Crystal	Symmetry	Case	observed	Functional	Remark	Result
B3N2P	No. 119	+3% axial strain in the [100] direction	-	GLLB-SC	-	calculated minimum direct energy gap 2.139 eV
In2SbPS6	No. 31	-	-	r2SCAN	without LO-TO splitting	top zone-centre optical mode 491 cm^-1
ordered In0.5Al0.5S	No. 15	-	-	v2-sregTM	-	calculated minimum direct energy gap 1.056 eV
LiAlS2	No. 166	-	-	HSE06+BSE	-	lowest direct exciton binding energy 0.345 eV; refractive index at 589 nm including excitonic effects 2.551
AgI	Cmme	-	-	PET-OMAD-S+D3(BJ) (machine-learned potential)	doubtful: it relaxed to a cell whose proportions differ from the given one's by over 8%	lowest Γ-point phonon frequency excluding acoustic modes (imaginary reported as negative) -41.23 cm^-1
RbTaSI2Cl2	No. 5	-	-	r2SCAN	-	formation energy -1.41 eV per atom
Ta2Cu	No. 11	-	-	optB86b-vdW	-	calculated VBM–CBM gap 0.00 eV
Zn2GeSiBiSb3	No. 1	-	-	r2SCAN+SOC	-	DOS near EF (about ±0.2 eV) 0.016 states/eV per atom
TiNb2Mo3	No. 35	-	-	MACE-MPA-0 (machine-learned potential)	-	cell volume per atom 16.8 A^3/atom
CsAgCdO2	C2/m	-	-	HSE06	-	calculated VBM–CBM gap 2.32 eV
TaMo2SiC4	No. 156	-	-	HSE12	-	DOS near EF (about ±0.2 eV) 0.092 states/eV per atom
PdInSn	No. 216	-	-	LDA	without LO-TO splitting	top zone-centre optical mode 154 cm^-1
ordered In0.25Al0.75P0.5As0.5	No. 38	-	-	PET-OMat-S (machine-learned potential)	-	mean κ_lat (T = 300 K) 21.83 W/m·K; κl,avg (300 K, no isotope scattering) 21.86 W/m·K
TiMo2Zr6N3	No. 12	-	-	PBEsol	-	bulk modulus 161 GPa
La2ZnTiO6	R-3	-	-	r2SCAN	-	lowest Γ-point phonon frequency excluding acoustic modes (imaginary reported as negative) -30.45 cm^-1; average high-frequency dielectric constant 5.177; directionally averaged long-wavelength refractive index 2.275; Δn (ne − no) -0.076
ZrS3	P21/m	-3.6% biaxial strain in the (001) plane, other dimensions held	unstrained ZrS3 (P21/m): band gap 2.0 eV (roughly, at an unstated temperature)	B1WC	-	calculated VBM–CBM gap 1.50 eV